Computed values

At the GFN1-xTB (tight binding) level, zinc blende GaAs (#216) (+0.75% biaxial strain parallel to (001)) shows a volume of 24 Å³ per atom. Experiment gives unstrained GaAs (F-43m) a volume of 22.59 Å³/atom (diffraction).
According to MACE-MPA-0 (machine-learned potential), monoclinic CdZn$_{3}$Te$_{4}$ (#6) has a volume of 32 Å³ per atom.
According to LDA, D019 YAl3 (P63/mmc) (-2.4% biaxial strain in the (0001) plane) has a volume of 18 Å³ per atom.
At the PET-MAD-S 1.6 (machine-learned potential) level, Mo3Ru3P2 (Pm) (at 2 GPa) shows a volume of 14 Å³ per atom.
At the AM05 level, rhombohedral Ga$_{2}$CS (#160) (-1% axial strain in the [0001] direction) shows a volume of 16 Å³ per atom.
At the PW91 level, rhombohedral CuGaO$_{2}$ (#160) shows a volume of 13 Å³ per atom. Measurements on CuGaO2 (R-3m) find a volume of 11.32 Å³/atom (diffraction).
At the r2SCAN level, Hg5S3Se2 (I-4m2) shows a volume of 27 Å³ per atom.
At the PET-OMAD-S (machine-learned potential) level, hexagonal AlP$_{2}$ (#191) shows a volume of 15 Å³ per atom.
According to PBE+U, orthorhombic CaCo$_{2}$O$_{3}$ (#59) has a volume of 13 Å³ per atom.
At the PBE level, tetragonal Ba$_{2}$FeNbO$_{6}$ (#123) (remark: not the ground state) shows a volume of 14 Å³ per atom.
At the PET-OMat-S (machine-learned potential) level, cubic Sr$_{2}$NiWS$_{6}$ (#225) shows a volume of 21 Å³ per atom.
According to PBEsol, rhombohedral KScO$_{2}$ (#166) has a volume of 14 Å³ per atom.